Compound, Space group, Case, Functional, Remark, Result, experiment
Nb3B4, Immm, "(010) surface, 6.6 Å film", GGA-PBEsol, -, surface energy γ 4.0 J/m², -
Cl2 Se2 Th1, C2/m, -, rVV10, -, bulk modulus B0 23 GPa, -
Ca1 Ir1 Pt1 Si2, P4/nmm, "neutral point defect Si_i, supercell size: 30 atoms", r2SCAN+D3(BJ)+SOC, -, DOS near EF (about ±0.4 eV) 0.296 states/eV per atom, -
Ca1 In4 N4 Zn3, I4mm, -, GGA-PBEsol, doubtful, DOS near EF (about ±0.4 eV) 0.419 states/eV per atom, -
CsCo2P2, I4/mmm, -, HSE, doubtful: it includes the strain energy of another functional's geometry, ΔEf -0.3 eV per atom, -
Ir3 Mo8 Nb4 Rh1, Cm, -, r²SCAN, -, ΔEf -0.2 eV per atom, -
Al2 Ge1 Ni5, C2/m, "point defect Cu_Al, 1 of 8 replaced", GGA-PBEsol, "doubtful: the average over energy may be far from the value at the Fermi level itself, and can even change the other way", DOS near EF (about ±0.4 eV) 0.608 states/eV per atom, -
Mg1 Sc1 Zr1, P4/nmm, "neutral point defect Zr_Sc, 24-atom simulation cell, with respect to the elemental phases", LDA, doubtful: it includes the strain energy of another functional's geometry, defect formation enthalpy ΔHf 0.2 eV, -
Cu6 Ge1 Se8 Ti1, I-4m2, "point defect Te_Se (next to 3 Cu and 1 Ti), 1 of 16 replaced", LDA, doubtful: it includes the strain energy of another functional's geometry, substitution energy E_sub 0.6 eV, -
As1 P1 Sc4 Se2, P2/m, -, GGA-PBEsol, -, DOS near EF (about ±0.4 eV) 0.391 states/eV per atom; energy relative to the composition-weighted average of Sc2AsSe and Sc2PSe in their R-3m forms 2.276 meV/atom, -
Al3 Ti2(110), P4/m, slab thickness = 8.9 Å, GGA-PBEsol, -, calculated band gap 0.0 eV, -
Ag4 Sc1 Y1, P4/mmm, "point defect Hf_Y, 1 of 4 replaced", r²SCAN, -, DOS near EF (about ±0.4 eV) 0.381 states/eV per atom, -
In1 Se4 Y5, I4/m, -, PET-OMat-S (machine-learned potential), -, lowest ω_opt(Γ) (< 0 if imaginary) 69.28 1/cm, -
La3 N1 Zn1(11-20), R-3c, slab thickness = 10.6 Å, HSE, -, DOS near EF (about ±0.2 eV) 0.571 states/eV per atom, -
Lu2 S2 Te1, Immm, -, GGA-PBEsol, doubtful: it relaxed to a cell whose proportions differ from the given one's by over 8%, atomic volume 27 Å³/atom, -
Nb1 O8 Sc1 Si2, I-4, "point defect Bi_Si (site 2 of 2), 1 of 4 replaced", mTASK, -, net spin magnetization integrated over the cell 1 Bohr magnetons; maximum local spin moment 0.192 Bohr magnetons, -
Pd4 Rh1 Sc5(110), P4/mmm, slab thickness = 9.2 Å, HSE, "doubtful: the average over energy may be far from the value at the Fermi level itself, and can even change the other way", DOS near EF (about ±0.2 eV) 0.432 states/eV per atom, -
O1 Sc6 Sn2, P-3m1, "neutral point defect Sc_Sn, supercell size: 27 atoms", AM05, -, DOS near EF (about ±0.4 eV) 1.083 states/eV per atom, -
scheelite-type CaMoO4, I41/a, -, PET-OMAD-S (machine-learned potential), -, atomic volume 13 Å³/atom, "volume = 12.99 Å³/atom (298 K, diffraction)"
Heusler Co2MnGa(110), Fm-3m, slab thickness = 8.0 Å, vdW-DF-cx, -, calculated band gap 0.0 eV, "bulk Co2MnGa (Fm-3m): band gap = 0 eV (a metal, no gap)"
Ge2 Nb1 Ti1 Y2, P-4m2, "neutral point defect V_Y, supercell size: 24 atoms", r²SCAN, -, mean outward relaxation of the nearest neighbours around the defect -0.002 Å; max. displacement of host atoms 0.116 Å, -
Mg1 Mn1 Zn6, Amm2, -, PET-OMat-S (machine-learned potential), doubtful: it relaxed to a cell whose proportions differ from the given one's by over 8%, bulk modulus B0 67 GPa, -
Nb4Ir5Zn, P4/mmm, -, GGA-PBEsol, -, bulk modulus B0 268 GPa, -
Pb3 Se3 Sn1 Te1, Amm2, "neutral point defect V_Te, 32-atom simulation cell, with respect to the elemental phases", HSE, doubtful: it includes the strain energy of another functional's geometry, defect formation enthalpy ΔHf 2.3 eV, -
C2 N1 Ti8(001), C2/m, slab thickness = 9.0 Å, r²SCAN, -, surface energy γ 2.0 J/m², -
ordered ZrTe0.5Se0.5, Pmc2_1, -, GGA-PBEsol, -, bulk modulus B0 104 GPa, -
Zr2Si, I4/mcm, -, HSE, -, DOS near EF (about ±0.4 eV) 0.402 states/eV per atom, -
Rh3CoAl4, P4/mmm, "Pb substituting for Al (8-fold site), 1 in 16", PBEsol+DMFT, -, largest persistent d-electron local moment in the paramagnet 0.321 Bohr magnetons; largest instantaneous d-shell moment m_inst 1.364 Bohr magnetons, -
A15 Mo3Al, -, "point defect Pb_Mo, 1 of 24 replaced", optB88-vdW, doubtful: it includes the strain energy of another functional's geometry, substitution energy E_sub 3.9 eV, -
Cs2PbF2Cl2, I4/mmm, "(100) surface, 4.9 Å film", N12-SX, doubtful: it includes the strain energy of another functional's geometry, surface energy γ 0.1 J/m², -
Al4 Co1 Ni2(001), C2/m, slab thickness = 12.4 Å, SOGGA, -, DOS near EF (about ±0.2 eV) 0.603 states/eV per atom, -
Cd4 Hg1 Mg2 Se7, R3m, "neutral point defect V_Mg (site 2 of 2), supercell size: 42 atoms", GGA-PBEsol, "doubtful: the moment doesn't fit the electron count, so bands are partly filled on this k-mesh", net spin magnetization integrated over the cell 1.492 Bohr magnetons; maximum local spin moment 0.218 Bohr magnetons, -